First-principles data

We ran HSE03 on the (010) surface of CoPt<sub>5</sub> (space group Cmmm) (film thickness 11.6 Å) and found that its calculated energy band gap is 0.00 eV. When the (110) surface of Sr2InSn (space group Fm-3m) (5.6 Å film) is calculated with HSE06, the calculated energy band gap is 0.00 eV. We ran HSE06 on the (100) surface of K<sub>2</sub>TlPO<sub>4</sub> (space group Imm2) (film thickness 8.5 Å) and found that its calculated energy band gap is 3.37 eV. When the (100) surface of WCrB (space group Immm) (film thickness 9.1 Å) is calculated with HSE06, the calculated energy band gap is 0.00 eV. When the (101) surface of BaAlSiF (space group P4/nmm) (11.5 Å film) is calculated with HSE06, the calculated energy band gap is 0.25 eV. Experiment gives bulk BiGaTeO6 (P312) a band gap of 3.49 eV (298 K, UV-vis diffuse reflectance). When the (11-20) surface of BiGaTeO6 (space group P312) (5.2 Å film) is calculated with PBEsol, the calculated energy band gap is 2.14 eV. We ran r2SCAN+rVV10 on KAgF3 (space group Pnma) and found that its calculated energy band gap is 0.00 eV. We ran HSE06 on the (11-20) surface of LaIrZn (space group P-6m2) (film thickness 8.6 Å) and found that its calculated energy band gap is 0.00 eV. We ran r2SCAN on Hg<sub>2</sub>Zn<sub>3</sub>Se<sub>3</sub>Te<sub>2</sub> (space group Cm) and found that its calculated energy band gap is 0.37 eV. When CoAu3Cu2Sn6 (space group C2/m) is calculated with PBEsol, the calculated energy band gap is 0.00 eV. When a free-standing 2D crystal of Ta<sub>2</sub>Mo<sub>3</sub>S<sub>10</sub> (space group Cm) (N = 2 layers) is calculated with HISS, the calculated energy band gap is 0.00 eV. When Ti2TaSi5Ge (space group P1) is calculated with OFR2, the calculated energy band gap is 0.00 eV. When a film with its surfaces parallel to the (110) planes of Sc<sub>2</sub>CoGa (around 9 angstroms thick, outermost gallium swapped out for aluminum) is calculated with HSE06, the calculated energy band gap is 0.00 eV. We ran HISS on Zr<sub>4</sub>CoAg (space group P4/mcc) and found that its calculated energy band gap is 0.00 eV. We ran HSE06 on the (001) surface of V<sub>4</sub>W<sub>3</sub> (space group I4/mmm) (film thickness 10.6 Å) and found that its calculated energy band gap is 0.00 eV. When a free-standing 2D crystal of VPt<sub>3</sub>S<sub>3</sub>Se<sub>5</sub> (space group Cm) (1 layer thick) is calculated with rVV10, the calculated energy band gap is 0.25 eV. We ran HSE06 on the PtCaH4 (110) surface (space group Immm) (12.0-Å-thick slab) and found that its calculated energy band gap is 2.48 eV. We ran PBEsol on Sc<sub>4</sub>V<sub>3</sub>FeO<sub>12</sub> (space group P-1) and found that its calculated energy band gap is 0.00 eV. When the (11-20) surface of La2PTe (space group R3m) (8.5 Å film) is calculated with PBEsol, the calculated energy band gap is 0.00 eV. We ran HSE12 on MnFeAl (space group I4mm) and found that its calculated energy band gap is 0.00 eV. We ran HSE06 on the (0001) surface of RhZn<sub>2</sub>Ga (space group P6<sub>3</sub>/mmc) (film thickness 4.0 Å) and found that its calculated energy band gap is 0.00 eV. We ran r2SCAN-L on SrB<sub>2</sub>C<sub>2</sub> (space group P4/mbm) and found that its calculated energy band gap is 0.00 eV. When the Ag2BeI4 (101) surface (space group I-42m) (11.2-Å-thick slab) is calculated with HISS, the calculated energy band gap is 4.31 eV. We ran DD-RSH-CAM on Sr2MgS2Br2 (space group I4/mmm) and found that its calculated energy band gap is 4.32 eV. We ran PBEsol on the (110) surface of Ir3PtAl4 (space group P4/mmm) (4.1 Å film) and found that its calculated energy band gap is 0.00 eV. We ran HSE12s+SOC on the (11-20) surface of RbNaHg<sub>2</sub>Br<sub>6</sub> (space group R-3) (film thickness 3.6 Å) (remark: doubtful: the cells may differ in a second way, such as a distortion that only some of them made, so their differences needn't come from the stated change) and found that its calculated energy band gap is 4.14 eV. We ran HSE03 on the (001) surface of Lu2TiO5 (space group Cmcm) (15.4 Å film) and found that its calculated energy band gap is 4.08 eV. We ran HISS+SOC on CdSnZn2Te4 (space group I-4) and found that its calculated energy band gap is 1.05 eV. We ran HISS+SOC on a (10-10) film of Sc3Ru2NiSn3 (about 13 Å thick (on the ordered crystal's own axes), with Hf for the outermost Sc) and found that its calculated energy band gap is 0.00 eV. When bulk Cu3Sn (phase not stated) is measured, the band gap is 0 eV (a metal, no gap). We ran HSE06 on the (100) surface of Cu3Sn (space group I4/mmm) (3.8 Å film) and found that its calculated energy band gap is 0.00 eV. When the (010) surface of Hg<sub>3</sub>S<sub>2</sub>Te (space group Cc) (film thickness 19.4 Å) is calculated with HSE06, the calculated energy band gap is 0.74 eV. We ran HSE06 on ZnHg5Te6 (space group P31m) and found that its calculated energy band gap is 0.26 eV.